Pb<sub>2</sub>SeS (No. 166) by r²SCAN+rVV10 => formation energy per atom -0.67 eV/atom
alpha-Bi<sub>2</sub>O<sub>2</sub>(SeO<sub>3</sub>) by r2SCAN meta-GGA => formation energy per atom -1.20 eV/atom; vs experiment: formation enthalpy = -902.5 kJ/mol (polycrystal, 298.15 K, solution calorimetry)
BiCuTe<sub>2</sub> (No. 62) by r2SCAN meta-GGA => formation energy per atom -0.16 eV/atom; vs experiment: BiCuTe2 (phase not stated): formation enthalpy = -61.3 kJ/mol (298 K, EMF)
CaAl<sub>12</sub>O<sub>19</sub> (No. 186) by r2SCAN meta-GGA => formation energy per atom -3.31 eV/atom; vs experiment: CaAl12O19 (P63/mmc): formation enthalpy = -10720 kJ/mol, or -3.473 eV/atom (298 K, alkali borate solution calorimetry at 1063 K)
geikielite (MgTiO<sub>3</sub>) by r²SCANh => formation energy per atom -3.27 eV/atom; vs experiment: formation enthalpy = -1573 kJ/mol (geikielite, rhombohedral, 298 K)
tetragonal CaTiO<sub>3</sub> perovskite by r2SCAN meta-GGA => formation energy per atom -3.43 eV/atom; vs experiment: CaTiO3 (Pnma): formation enthalpy = -1660 kJ/mol (298 K)
Y<sub>2</sub>SiSe (No. 141) by r2SCAN meta-GGA => formation energy per atom -1.53 eV/atom
Ca2Ir2Si (C2/c) by r²SCAN+rVV10 => formation energy per atom -0.77 eV/atom
NdScGe (No. 139) by r2SCAN meta-GGA => formation energy per atom -0.84 eV/atom
AgHg<sub>2</sub>AlS<sub>4</sub> (No. 121) by HSE06 hybrid DFT => formation energy per atom -0.57 eV/atom
Cu<sub>2</sub>ZnSnTe<sub>2</sub>Se<sub>2</sub> (No. 1) by r2SCAN meta-GGA => formation energy per atom -0.37 eV/atom
ZrNiAl (No. 189) by r2SCAN meta-GGA => formation energy per atom -0.68 eV/atom
Dy2O3 (P-3m1) by r²SCAN+rVV10 => formation energy per atom -3.94 eV/atom; vs experiment: Dy2O3 (α cubic, Ia-3): formation enthalpy = -1866 kJ/mol, or -3.868 eV/atom
Ba<sub>2</sub>Zr<sub>7</sub>O<sub>16</sub> (No. 148) by HSE06 hybrid DFT => formation energy per atom -3.50 eV/atom
Ca<sub>2</sub>Si<sub>5</sub>N<sub>8</sub> (No. 9) by HSE06 hybrid DFT => formation energy per atom -1.29 eV/atom
ZnSiAs<sub>2</sub> (No. 115) by r²SCAN+rVV10 => formation energy per atom -0.22 eV/atom; vs experiment: ZnSiAs2 (I-42d): formation enthalpy = -92.9 kJ/mol
Sb3TeSe2 (P-3m1) by r²SCAN+D4 => formation energy per atom -0.19 eV/atom
AlTi<sub>4</sub>Se<sub>8</sub> (No. 216) by r2SCAN meta-GGA => formation energy per atom -1.29 eV/atom
Zn<sub>3</sub>InO<sub>4</sub> (No. 121) by r2SCAN meta-GGA => formation energy per atom -1.48 eV/atom
spinel ZnFe<sub>2</sub>O<sub>4</sub> (No. 227) by r²SCAN+U => formation energy per atom -1.71 eV/atom; vs experiment: formation enthalpy = -1171.6 kJ/mol (298 K)
TiSbO<sub>4</sub> (No. 2) by r2SCAN meta-GGA => formation energy per atom -2.35 eV/atom
RbF<sub>3</sub> (No. 19) by r2SCAN meta-GGA => formation energy per atom -1.56 eV/atom
N-Nb<sub>2</sub>O<sub>5</sub> (No. 12) by r2SCAN meta-GGA => formation energy per atom -2.88 eV/atom; vs experiment: Nb2O5 (phase not stated): formation enthalpy = -1896.5 kJ/mol, or -2.808 eV/atom
PbTi<sub>3</sub>O<sub>7</sub> (No. 11) by r2SCAN meta-GGA => formation energy per atom -2.98 eV/atom
UH8C6O6 (P-1) by r2SCAN meta-GGA => formation energy per atom -1.01 eV/atom
CaZn<sub>2</sub>O<sub>3</sub> (No. 36) by r2SCAN meta-GGA => formation energy per atom -2.12 eV/atom
K<sub>3</sub>In<sub>3</sub>Bi<sub>2</sub> (No. 63) by r2SCAN meta-GGA => formation energy per atom -0.32 eV/atom
Rb2TeF7 (C2/c) by r2SCAN meta-GGA => formation energy per atom -2.50 eV/atom
SrPbTi<sub>2</sub>O<sub>6</sub> (No. 123) by r2SCAN meta-GGA => formation energy per atom -2.98 eV/atom
Ca<sub>3</sub>Ag<sub>2</sub>In<sub>9</sub> (No. 71) by r2SCAN meta-GGA => formation energy per atom -0.39 eV/atom
La<sub>3</sub>FeO<sub>6</sub> (No. 36) by r2SCAN meta-GGA => formation energy per atom -3.23 eV/atom
TiV<sub>2</sub>C<sub>2</sub> (No. 166) by r2SCAN meta-GGA => formation energy per atom -0.74 eV/atom